compound & symmetry & functional & remark & result & experiment \\
\hline
zinc-blende BeS & #216 & DFT (r2SCAN) & - & aa component of the lattice thermal conductivity tensor at 300 K (BTE with r2SCAN force constants) 149.82 W/(m·K); b-axis κl at T = 300 K obtained by solving the BTE with the r²SCAN functional 149.82 W/(m·K); phonon thermal conductivity along the c axis at 300 K from r2SCAN Boltzmann transport calculations 149.82 W/(m·K); phonon MFP at 50% of cumulative κL at 300 K from the Boltzmann transport equation with r2SCAN 153.5 nm; average LTC at 300 K excluding isotope scattering, from r2SCAN Boltzmann transport calculations 162.43 W/(m·K); τ_4ph⁻¹/τ_tot⁻¹ for heat-carrying modes (r2SCAN-BTE, T = 300 K) 5.1 % & - \\
BeSiN2 & #92 & DFT (r2SCAN) & - & aa component of the lattice thermal conductivity tensor at 300 K (BTE with r2SCAN force constants) 101.35 W/(m·K); b-axis κl at T = 300 K obtained by solving the BTE with the r²SCAN functional 101.35 W/(m·K); phonon thermal conductivity along the c axis at 300 K from r2SCAN Boltzmann transport calculations 146.16 W/(m·K); phonon MFP at 50% of cumulative κL at 300 K from the Boltzmann transport equation with r2SCAN 240.1 nm; average LTC at 300 K excluding isotope scattering, from r2SCAN Boltzmann transport calculations 118.90 W/(m·K); τ_4ph⁻¹/τ_tot⁻¹ for heat-carrying modes (r2SCAN-BTE, T = 300 K) 2.0 % & - \\
Cd2Sn2SbP3 & #5 & r2SCAN+rVV10 & - & aa component of the lattice thermal conductivity tensor at 300 K (BTE with r2SCAN force constants) 8.29 W/(m·K); b-axis κl at T = 300 K obtained by solving the BTE with the r²SCAN functional 7.62 W/(m·K); phonon thermal conductivity along the c axis at 300 K from r2SCAN Boltzmann transport calculations 9.09 W/(m·K); phonon MFP at 50% of cumulative κL at 300 K from the Boltzmann transport equation with r2SCAN 261.2 nm; average LTC at 300 K excluding isotope scattering, from r2SCAN Boltzmann transport calculations 8.57 W/(m·K); τ_4ph⁻¹/τ_tot⁻¹ for heat-carrying modes (r2SCAN-BTE, T = 300 K) 15.5 % & - \\
Si2TeS3 & #4 & r2SCAN+rVV10 & - & aa component of the lattice thermal conductivity tensor at 300 K (BTE with r2SCAN force constants) 5.03 W/(m·K); b-axis κl at T = 300 K obtained by solving the BTE with the r²SCAN functional 2.31 W/(m·K); phonon thermal conductivity along the c axis at 300 K from r2SCAN Boltzmann transport calculations 0.86 W/(m·K); phonon MFP at 50% of cumulative κL at 300 K from the Boltzmann transport equation with r2SCAN 34.6 nm; average LTC at 300 K excluding isotope scattering, from r2SCAN Boltzmann transport calculations 2.76 W/(m·K); τ_4ph⁻¹/τ_tot⁻¹ for heat-carrying modes (r2SCAN-BTE, T = 300 K) 9.4 % & - \\
MgSnAsP & #24 & r2SCAN+rVV10 & - & aa component of the lattice thermal conductivity tensor at 300 K (BTE with r2SCAN force constants) 12.23 W/(m·K); b-axis κl at T = 300 K obtained by solving the BTE with the r²SCAN functional 12.85 W/(m·K); phonon thermal conductivity along the c axis at 300 K from r2SCAN Boltzmann transport calculations 13.16 W/(m·K); phonon MFP at 50% of cumulative κL at 300 K from the Boltzmann transport equation with r2SCAN 203.1 nm; average LTC at 300 K excluding isotope scattering, from r2SCAN Boltzmann transport calculations 13.14 W/(m·K); τ_4ph⁻¹/τ_tot⁻¹ for heat-carrying modes (r2SCAN-BTE, T = 300 K) 8.9 % & - \\
CdZnTeS & Pca21 & DFT (r2SCAN) & - & aa component of the lattice thermal conductivity tensor at 300 K (BTE with r2SCAN force constants) 3.02 W/(m·K); b-axis κl at T = 300 K obtained by solving the BTE with the r²SCAN functional 3.80 W/(m·K); phonon thermal conductivity along the c axis at 300 K from r2SCAN Boltzmann transport calculations 3.55 W/(m·K); phonon MFP at 50% of cumulative κL at 300 K from the Boltzmann transport equation with r2SCAN 90.5 nm; average LTC at 300 K excluding isotope scattering, from r2SCAN Boltzmann transport calculations 3.54 W/(m·K); τ_4ph⁻¹/τ_tot⁻¹ for heat-carrying modes (r2SCAN-BTE, T = 300 K) 17.5 % & - \\
Cs4BaSr3Sb3AsO12 & #143 & DFT (r2SCAN) & - & aa component of the lattice thermal conductivity tensor at 300 K (BTE with r2SCAN force constants) 1.41 W/(m·K); b-axis κl at T = 300 K obtained by solving the BTE with the r²SCAN functional 1.41 W/(m·K); phonon thermal conductivity along the c axis at 300 K from r2SCAN Boltzmann transport calculations 0.52 W/(m·K); phonon MFP at 50% of cumulative κL at 300 K from the Boltzmann transport equation with r2SCAN 21.3 nm; average LTC at 300 K excluding isotope scattering, from r2SCAN Boltzmann transport calculations 1.12 W/(m·K); τ_4ph⁻¹/τ_tot⁻¹ for heat-carrying modes (r2SCAN-BTE, T = 300 K) 9.8 % & - \\
half-Heusler ZrCoBi & - & DFT (r2SCAN) & - & aa component of the lattice thermal conductivity tensor at 300 K (BTE with r2SCAN force constants) 17.20 W/(m·K); b-axis κl at T = 300 K obtained by solving the BTE with the r²SCAN functional 17.20 W/(m·K); phonon thermal conductivity along the c axis at 300 K from r2SCAN Boltzmann transport calculations 17.20 W/(m·K); phonon MFP at 50% of cumulative κL at 300 K from the Boltzmann transport equation with r2SCAN 59.9 nm; average LTC at 300 K excluding isotope scattering, from r2SCAN Boltzmann transport calculations 17.51 W/(m·K); τ_4ph⁻¹/τ_tot⁻¹ for heat-carrying modes (r2SCAN-BTE, T = 300 K) 3.8 % & thermal conductivity 8.9 W/(m K) (polycrystal, 295 K, less the electrons' part, laser flash), thermal conductivity 16.2 W/(m K) (polycrystal, 98.1% dense, 295 K, less the electrons' part, laser flash) \\
LiBe2GaSe4 & #31 & r2SCAN+rVV10 & - & aa component of the lattice thermal conductivity tensor at 300 K (BTE with r2SCAN force constants) 14.68 W/(m·K); b-axis κl at T = 300 K obtained by solving the BTE with the r²SCAN functional 13.73 W/(m·K); phonon thermal conductivity along the c axis at 300 K from r2SCAN Boltzmann transport calculations 15.82 W/(m·K); phonon MFP at 50% of cumulative κL at 300 K from the Boltzmann transport equation with r2SCAN 148.4 nm; average LTC at 300 K excluding isotope scattering, from r2SCAN Boltzmann transport calculations 15.75 W/(m·K); τ_4ph⁻¹/τ_tot⁻¹ for heat-carrying modes (r2SCAN-BTE, T = 300 K) 6.1 % & - \\
Ag2ZnSnS4 & Pmn21 & r2SCAN+rVV10 & - & aa component of the lattice thermal conductivity tensor at 300 K (BTE with r2SCAN force constants) 1.87 W/(m·K); b-axis κl at T = 300 K obtained by solving the BTE with the r²SCAN functional 0.88 W/(m·K); phonon thermal conductivity along the c axis at 300 K from r2SCAN Boltzmann transport calculations 1.13 W/(m·K); phonon MFP at 50% of cumulative κL at 300 K from the Boltzmann transport equation with r2SCAN 14.9 nm; average LTC at 300 K excluding isotope scattering, from r2SCAN Boltzmann transport calculations 1.31 W/(m·K); Γ_4ph/Γ_total of heat-carrying phonons (r2SCAN+vdW, 300 K) 31 % & - \\
ZrSn2Se4 & R-3m & r2SCAN+rVV10 & without scattering by electrons; metallic, and in good metals electrons carry most of the heat; the lattice part leaves out scattering by electrons, so may be too high & aa component of the lattice thermal conductivity tensor at 300 K (BTE with r2SCAN force constants) 6.41 W/(m·K); b-axis κl at T = 300 K obtained by solving the BTE with the r²SCAN functional 6.41 W/(m·K); phonon thermal conductivity along the c axis at 300 K from r2SCAN Boltzmann transport calculations 0.42 W/(m·K); average LTC at 300 K excluding isotope scattering, from r2SCAN Boltzmann transport calculations 4.58 W/(m·K); largest principal value of the r2SCAN BTE lattice thermal conductivity tensor at 300 K 6.41 W/(m·K) & - \\
LaSn6Ru3IrTe6 & #148 & DFT (r2SCAN) & - & aa component of the lattice thermal conductivity tensor at 300 K (BTE with r2SCAN force constants) 0.82 W/(m·K); b-axis κl at T = 300 K obtained by solving the BTE with the r²SCAN functional 0.82 W/(m·K); phonon thermal conductivity along the c axis at 300 K from r2SCAN Boltzmann transport calculations 0.89 W/(m·K); phonon MFP at 50% of cumulative κL at 300 K from the Boltzmann transport equation with r2SCAN 2.9 nm; average LTC at 300 K excluding isotope scattering, from r2SCAN Boltzmann transport calculations 0.87 W/(m·K); τ_4ph⁻¹/τ_tot⁻¹ for heat-carrying modes (r2SCAN-BTE, T = 300 K) 20.0 % & - \\
orthorhombic LaBO3 & - & DFT (r2SCAN) & - & aa component of the lattice thermal conductivity tensor at 300 K (BTE with r2SCAN force constants) 4.08 W/(m·K); b-axis κl at T = 300 K obtained by solving the BTE with the r²SCAN functional 4.07 W/(m·K); phonon thermal conductivity along the c axis at 300 K from r2SCAN Boltzmann transport calculations 4.11 W/(m·K); phonon MFP at 50% of cumulative κL at 300 K from the Boltzmann transport equation with r2SCAN 16.7 nm; average LTC at 300 K excluding isotope scattering, from r2SCAN Boltzmann transport calculations 4.48 W/(m·K); τ_4ph⁻¹/τ_tot⁻¹ for heat-carrying modes (r2SCAN-BTE, T = 300 K) 7.0 % & - \\
CaNiCo2O6 & #63 & r2SCAN+rVV10 & - & aa component of the lattice thermal conductivity tensor at 300 K (BTE with r2SCAN force constants) 47.22 W/(m·K); b-axis κl at T = 300 K obtained by solving the BTE with the r²SCAN functional 51.83 W/(m·K); phonon thermal conductivity along the c axis at 300 K from r2SCAN Boltzmann transport calculations 9.40 W/(m·K); phonon MFP at 50% of cumulative κL at 300 K from the Boltzmann transport equation with r2SCAN 53.9 nm; average LTC at 300 K excluding isotope scattering, from r2SCAN Boltzmann transport calculations 37.14 W/(m·K); τ_4ph⁻¹/τ_tot⁻¹ for heat-carrying modes (r2SCAN-BTE, T = 300 K) 5.0 % & - \\
rhombohedral Al4C3 & - & DFT (r2SCAN) & - & aa component of the lattice thermal conductivity tensor at 300 K (BTE with r2SCAN force constants) 28.55 W/(m·K); b-axis κl at T = 300 K obtained by solving the BTE with the r²SCAN functional 28.55 W/(m·K); phonon thermal conductivity along the c axis at 300 K from r2SCAN Boltzmann transport calculations 28.27 W/(m·K); phonon MFP at 50% of cumulative κL at 300 K from the Boltzmann transport equation with r2SCAN 53.7 nm; average LTC at 300 K excluding isotope scattering, from r2SCAN Boltzmann transport calculations 28.50 W/(m·K); τ_4ph⁻¹/τ_tot⁻¹ for heat-carrying modes (r2SCAN-BTE, T = 300 K) 4.0 % & - \\
VS & #63 & r2SCAN+rVV10 & without scattering by spins & aa component of the lattice thermal conductivity tensor at 300 K (BTE with r2SCAN force constants) 14.15 W/(m·K); b-axis κl at T = 300 K obtained by solving the BTE with the r²SCAN functional 9.74 W/(m·K); phonon thermal conductivity along the c axis at 300 K from r2SCAN Boltzmann transport calculations 12.57 W/(m·K); average LTC at 300 K excluding isotope scattering, from r2SCAN Boltzmann transport calculations 12.20 W/(m·K); largest principal value of the r2SCAN BTE lattice thermal conductivity tensor at 300 K 14.15 W/(m·K) & - \\
LiGaGe2N4 & #31 & DFT (r2SCAN) & - & aa component of the lattice thermal conductivity tensor at 300 K (BTE with r2SCAN force constants) 71.79 W/(m·K); b-axis κl at T = 300 K obtained by solving the BTE with the r²SCAN functional 55.16 W/(m·K); phonon thermal conductivity along the c axis at 300 K from r2SCAN Boltzmann transport calculations 75.02 W/(m·K); phonon MFP at 50% of cumulative κL at 300 K from the Boltzmann transport equation with r2SCAN 324.8 nm; average LTC at 300 K excluding isotope scattering, from r2SCAN Boltzmann transport calculations 74.68 W/(m·K); τ_4ph⁻¹/τ_tot⁻¹ for heat-carrying modes (r2SCAN-BTE, T = 300 K) 1.9 % & - \\
Mg4ZrN4 & #2 & DFT (r2SCAN) & - & aa component of the lattice thermal conductivity tensor at 300 K (BTE with r2SCAN force constants) 6.65 W/(m·K); b-axis κl at T = 300 K obtained by solving the BTE with the r²SCAN functional 6.80 W/(m·K); phonon thermal conductivity along the c axis at 300 K from r2SCAN Boltzmann transport calculations 6.25 W/(m·K); phonon MFP at 50% of cumulative κL at 300 K from the Boltzmann transport equation with r2SCAN 50.0 nm; average LTC at 300 K excluding isotope scattering, from r2SCAN Boltzmann transport calculations 6.85 W/(m·K); τ_4ph⁻¹/τ_tot⁻¹ for heat-carrying modes (r2SCAN-BTE, T = 300 K) 12.7 % & - \\
VW6O12 & #148 & DFT (r2SCAN) & without scattering by spins & aa component of the lattice thermal conductivity tensor at 300 K (BTE with r2SCAN force constants) 9.84 W/(m·K); b-axis κl at T = 300 K obtained by solving the BTE with the r²SCAN functional 9.84 W/(m·K); phonon thermal conductivity along the c axis at 300 K from r2SCAN Boltzmann transport calculations 17.22 W/(m·K); average LTC at 300 K excluding isotope scattering, from r2SCAN Boltzmann transport calculations 12.34 W/(m·K); largest principal value of the r2SCAN BTE lattice thermal conductivity tensor at 300 K 17.22 W/(m·K) & - \\
K4Zn7Sn6Sb10 & R3m & DFT (r2SCAN) & - & aa component of the lattice thermal conductivity tensor at 300 K (BTE with r2SCAN force constants) 0.93 W/(m·K); b-axis κl at T = 300 K obtained by solving the BTE with the r²SCAN functional 0.93 W/(m·K); phonon thermal conductivity along the c axis at 300 K from r2SCAN Boltzmann transport calculations 0.94 W/(m·K); phonon MFP at 50% of cumulative κL at 300 K from the Boltzmann transport equation with r2SCAN 45.9 nm; average LTC at 300 K excluding isotope scattering, from r2SCAN Boltzmann transport calculations 0.94 W/(m·K); τ_4ph⁻¹/τ_tot⁻¹ for heat-carrying modes (r2SCAN-BTE, T = 300 K) 17.0 % & - \\
In2GaAlSiTe4 & #1 & r2SCAN+rVV10 & - & aa component of the lattice thermal conductivity tensor at 300 K (BTE with r2SCAN force constants) 4.20 W/(m·K); b-axis κl at T = 300 K obtained by solving the BTE with the r²SCAN functional 3.81 W/(m·K); phonon thermal conductivity along the c axis at 300 K from r2SCAN Boltzmann transport calculations 3.96 W/(m·K); phonon MFP at 50% of cumulative κL at 300 K from the Boltzmann transport equation with r2SCAN 104.3 nm; average LTC at 300 K excluding isotope scattering, from r2SCAN Boltzmann transport calculations 4.13 W/(m·K); τ_4ph⁻¹/τ_tot⁻¹ for heat-carrying modes (r2SCAN-BTE, T = 300 K) 8.0 % & - \\
BaCu2SnSe4 & #40 & r2SCAN+rVV10 & - & aa component of the lattice thermal conductivity tensor at 300 K (BTE with r2SCAN force constants) 1.34 W/(m·K); b-axis κl at T = 300 K obtained by solving the BTE with the r²SCAN functional 1.08 W/(m·K); phonon thermal conductivity along the c axis at 300 K from r2SCAN Boltzmann transport calculations 1.55 W/(m·K); phonon MFP at 50% of cumulative κL at 300 K from the Boltzmann transport equation with r2SCAN 41.2 nm; average LTC at 300 K excluding isotope scattering, from r2SCAN Boltzmann transport calculations 1.33 W/(m·K); τ_4ph⁻¹/τ_tot⁻¹ for heat-carrying modes (r2SCAN-BTE, T = 300 K) 7.6 % & - \\
CuBe3AlO5 & P3m1 & DFT (r2SCAN) & - & aa component of the lattice thermal conductivity tensor at 300 K (BTE with r2SCAN force constants) 115.66 W/(m·K); b-axis κl at T = 300 K obtained by solving the BTE with the r²SCAN functional 115.66 W/(m·K); phonon thermal conductivity along the c axis at 300 K from r2SCAN Boltzmann transport calculations 34.32 W/(m·K); phonon MFP at 50% of cumulative κL at 300 K from the Boltzmann transport equation with r2SCAN 52.8 nm; average LTC at 300 K excluding isotope scattering, from r2SCAN Boltzmann transport calculations 90.96 W/(m·K); τ_4ph⁻¹/τ_tot⁻¹ for heat-carrying modes (r2SCAN-BTE, T = 300 K) 5.2 % & - \\
ZnSi2PN5 & #4 & DFT (r2SCAN) & - & aa component of the lattice thermal conductivity tensor at 300 K (BTE with r2SCAN force constants) 14.07 W/(m·K); b-axis κl at T = 300 K obtained by solving the BTE with the r²SCAN functional 20.65 W/(m·K); phonon thermal conductivity along the c axis at 300 K from r2SCAN Boltzmann transport calculations 18.40 W/(m·K); phonon MFP at 50% of cumulative κL at 300 K from the Boltzmann transport equation with r2SCAN 198.4 nm; average LTC at 300 K excluding isotope scattering, from r2SCAN Boltzmann transport calculations 18.33 W/(m·K); τ_4ph⁻¹/τ_tot⁻¹ for heat-carrying modes (r2SCAN-BTE, T = 300 K) 6.6 % & - \\